Computed values

crystal, symmetry, case, theory, remark, result, measured
dilute solid solution of antimony in gold held at 115 °C and −1 GPa, -, -, GGA-PBEsol, positive pressure is hydrostatic tension, Eb(solute–vacancy) 0.217 eV; activation energy for vacancy–solute exchange 0.514 eV; impurity relaxation volume 6.13 Å³, -
Mg2ZnO3, P-3m1, -, r²SCAN, -, compression modulus 175 GPa, -
ErCuSb2, P4/nmm, (001) surface, "learned potential, on a structure that it relaxed and DFT didn't", -, MLIP adsorption energy E_ads of H at the MLIP-relaxed geometry 0.14 eV; CH3 adsorption energy from relaxation with a machine-learned potential 0.50 eV; adsorption energy difference E_ads(H) − E_ads(CH3) from MLIP relaxations -0.35 eV, -
"WSe2, doped with 10^19.85 cm⁻³ As, grown at 600 °C with anion share 0.15", -, -, r²SCAN, -, log10 p (cm^-3) 19.85; supersaturation of the dopant 0.243 eV, -
AcThN2, R-3m, -, r²SCAN, -, crystal density 10.67 g/cm³; cohesive energy Ec 6.33 eV/atom; DOS(EF) 0.32 per eV per atom, -
"TiN: the TiN(001) surface with 1 N and 4 O added, structure a7f09b", -, -, PBEsol, -, E − E_initial -5.51 eV, -
L10 TiRh, -, -, r²SCAN+rVV10, -, cell volume per atom 14.6 Å³/atom, volume 14.60 Å³/atom (diffraction)
lakargiite (CaZrO3), -, -, r²SCAN+rVV10, -, STH binding energy 0.67 eV; self-trapped hole level depth 1.82 eV, -
orthorhombic Cs2Pt3S4, Fmmm, -, r²SCAN+rVV10, -, cell volume per atom 26.2 Å³/atom, volume 26.22 Å³/atom (diffraction)
trigonal Bi2O3(11-22) slab, P-3m1, -, r²SCAN+rVV10, -, specific surface energy 0.45 J/m2, -
orthorhombic ScSeS, Immm, -, GGA-PBE, -, net magnetization 0.00 μB/atom, -
CdSnO3, Pnma, -, HSE, -, calculated band gap 2.64 eV, band gap 3.0 eV (powder)